{"formula": "Au₂NpSi₂", "sg": "I4/mmm, #139", "xc": "PBEsol", "calculated bandgap energy [eV]": 0.00}
{"formula": "Ga₃NP₂", "sg": "I4̄m2, #119", "case": "(100) face, 7.3 Å slab", "xc": "HSE06", "calculated bandgap energy [eV]": 1.38}
{"formula": "CoNi4Cu", "sg": "P4/mmm", "xc": "HSE06", "calculated bandgap energy [eV]": 0.00}
{"formula": "RhRu", "case": "(101̄1) slab, ~9 Å thick ({20-21} of the parent hexagonal lattice), outermost Rh replaced by Ni", "xc": "HISS", "calculated bandgap energy [eV]": 0.00}
{"formula": "Sc2Ir6B", "sg": "Fm-3m", "xc": "r2SCAN+rVV10", "calculated bandgap energy [eV]": 0.00}
{"formula": "CdSn7O8", "sg": "Pmm2", "case": "sheet, 2 layers", "xc": "LDA", "calculated bandgap energy [eV]": 0.29}
{"formula": "AgAl₃Co₂", "sg": "P4/mmm, #123", "case": "(110) face, 10.0 Å slab", "xc": "LDA", "calculated bandgap energy [eV]": 0.00}
{"formula": "LaSO", "sg": "Cmce", "case": "(110) surface, 5.4 Å film", "experiment": "LaSO (Cmce): optical gap 2.56 eV (the onset of absorption within the sulphur pairs, at an unstated temperature, by diffuse reflectance, on a powder)", "xc": "r2SCAN", "calculated bandgap energy [eV]": 2.51}